Calculated properties

Q: What does r2SCAN meta-GGA give for CaAg$_4$P$_2$ [Cmmm] (+1.6% biaxial strain in the (001) plane)?
A: The length of lattice vector a is 4.203 Å, the unit cell dimension b is 15.33 Å, the cell parameter along the c axis is 4.052 Å, the mass density is 6.788 g/cm^3, the average distance from each atom to its closest neighbor is 2.599 Å and the minimum distance from Ag to its nearest neighbors is 2.641 Å.

Task: estimate the r2SCAN meta-GGA result for InAl$_2$P$_3$ [P3m1] (at 2 GPa).
Answer: length of lattice vector a 3.936 Å, cell parameter along the c axis 9.668 Å, mass density 3.350 g/cm^3, average distance from each atom to its closest neighbor 2.373 Å, minimum distance from P to its nearest neighbors 2.334 Å and maximum first-shell bond length around phosphorus 2.532 Å

Task: estimate the DFT (PBEsol) result for Sn$_2$GePb$_5$ [Pm] (+3% biaxial strain in the (001) plane).
Answer: length of lattice vector a 8.418 Å, unit cell dimension b 4.836 Å, cell parameter along the c axis 8.082 Å, mass density 7.256 g/cm^3, average distance from each atom to its closest neighbor 2.836 Å and minimum distance from Sn to its nearest neighbors 2.830 Å

Task: estimate the r2SCAN meta-GGA result for LaPtSn [P-6m2] (-2.4% biaxial strain in the (11-20) plane).
Answer: length of lattice vector a 4.645 Å, cell parameter along the c axis 3.847 Å, mass density 10.20 g/cm^3, average distance from each atom to its closest neighbor 2.861 Å, minimum distance from Pt to its nearest neighbors 2.712 Å and maximum first-shell bond length around platinum 2.721 Å

Q: What does r2SCAN meta-GGA give for hcp Ti?
A: The length of lattice vector a is 2.936 Å, the cell parameter along the c axis is 4.635 Å, the mass density is 4.595 g/cm^3, the average distance from each atom to its closest neighbor is 2.871 Å and the average nearest-neighbor distance around Ti (CN = 12) is 2.904 Å.
In the lab, it shows a = 2.95, c = 4.683 Å (293 K) and a density of 4.51 g/cm³ (α, hexagonal close-packed, 298 K).

Task: estimate the r2SCAN meta-GGA result for CrB-type YGe [Cmcm].
Answer: length of lattice vector a 4.280 Å, unit cell dimension b 10.73 Å, cell parameter along the c axis 3.958 Å, mass density 5.900 g/cm^3 and average distance from each atom to its closest neighbor 2.829 Å
When YGe (Cmcm) is measured, a = 4.262, b = 10.694, c = 3.941 Å (powder, diffraction, on the paper's own axes).

Q: What does DFT (PBEsol) give for LaIr3Pt2 [P6/mmm]?
A: The length of lattice vector a is 5.329 Å, the cell parameter along the c axis is 4.325 Å, the mass density is 17.26 g/cm^3 and the average distance from each atom to its closest neighbor is 2.724 Å.

Q: What does DFT (PBEsol) give for NiB [Pnma]?
A: The length of lattice vector a is 5.421 Å, the unit cell dimension b is 2.959 Å, the cell parameter along the c axis is 3.922 Å, the mass density is 7.337 g/cm^3 and the average distance from each atom to its closest neighbor is 1.947 Å.
When NiB (CrB type, Cmcm) is measured, the density is 7.13 g/cm³.

Q: What does r2SCAN meta-GGA give for TaPd$_2$Zn [P4/mmm]?
A: The length of lattice vector a is 2.838 Å, the cell parameter along the c axis is 7.439 Å, the mass density is 12.72 g/cm^3 and the average distance from each atom to its closest neighbor is 2.694 Å.

Task: estimate the HSE06 hybrid DFT result for MgBe$_5$S$_2$Te$_4$ [P3m1].
Answer: length of lattice vector a 3.888 Å, cell parameter along the c axis 19.37 Å, mass density 4.215 g/cm^3, average distance from each atom to its closest neighbor 2.309 Å, minimum distance from Te to its nearest neighbors 2.398 Å and maximum first-shell bond length around tellurium 2.646 Å

Task: estimate the HSE06 hybrid DFT result for SrGeNb$_2$O$_8$ [C2/m].
Answer: length of lattice vector a 8.875 Å, unit cell dimension b 5.777 Å, cell parameter along the c axis 7.150 Å, mass density 4.295 g/cm^3, average distance from each atom to its closest neighbor 1.889 Å and lattice parameter β (conventional cell) 90.09 deg

Task: estimate the r2SCAN meta-GGA result for tetragonal SrC$_2$ [I4/mmm].
Answer: length of lattice vector a 4.105 Å, cell parameter along the c axis 6.812 Å, mass density 3.231 g/cm^3, average distance from each atom to its closest neighbor 1.763 Å, minimum distance from Sr to its nearest neighbors 2.779 Å and maximum first-shell bond length around strontium 2.969 Å
In the lab, it shows a = 4.11 Å and a density of 3.26 g/cm³ (X-ray density).